formula	symmetry	system	theory	remark	result	experiment
D022 VNi3	I4/mmm	-	DFT-PBEsol	-	volume 10.8 Å³/atom	volume = 11.14 Å³/atom (diffraction)
TiWCu2	P4mm	-	SevenNet-0 (machine-learned potential)	doubtful: it relaxed to a cell whose proportions differ from the given one's by over 8%	shear modulus (Hill average) 48.96 GPa; Young's modulus (Hill average) 135.4 GPa; elastic constant C11 236.5 GPa; elastic constant C12 179.3 GPa; elastic constant C13 174.2 GPa; elastic constant C33 217.0 GPa	-
CePdGa6	P4/mmm	-	MACE-MPA-0 (machine-learned potential)	-	formation energy -0.49 eV/atom	-
InAl2P2As	Imm2	-	DFT (LDA)	-	formation energy -0.44 eV/atom	-
Si5C4Ge	I-4	+1% equibiaxial strain in (001)	DFT-PBE	-	lowest optical phonon at the zone centre (negative if imaginary) 218.1 cm⁻¹	-
MoWO6	P4mm	uniaxial strain ε = -2.4% along [110]	PET-OMat-S (machine-learned potential)	-	energy relative to the unstrained cell 12.22 meV/atom; uniaxial stress, positive in tension -11.30 GPa	-
β-cristobalite SiO2	I-42d	+1% equibiaxial strain in (001)	DFT-PBE	without LO-TO splitting	highest zone-center phonon frequency 1108 cm-1	unstrained SiO2 (P42/mnm): highest zone-centre phonon = 966.2 cm⁻¹ (Raman)
CaCdCo4O8	F-43m	-	CHGNet 0.3.0 (machine-learned potential)	-	bulk modulus 87 GPa	-
LiBiO2	R-3m	-	DFT-PBE	-	volume 13.8 Å³/atom	LiBiO2 (Ibam): volume = 14.51 Å³/atom (diffraction)
HfTa2NbC4	Cmmm	uniaxial strain ε = +1.5% along [100]	DFT-PBEsol	-	density of states within about 0.2 eV of the Fermi level 0.311 states/eV per atom	-
In2GaAlO6	R3	-	DFT-PBEsol	without LO-TO splitting	highest zone-center phonon frequency 650 cm-1	-
Li4In2GaAs	R-3m	uniaxial strain ε = +0.8% along [11-20]	DFT-PBEsol	-	density of states within about 0.2 eV of the Fermi level 0.285 states/eV per atom; energy relative to the unstrained cell 0.133 meV/atom; uniaxial stress, positive in tension 0.321 GPa	-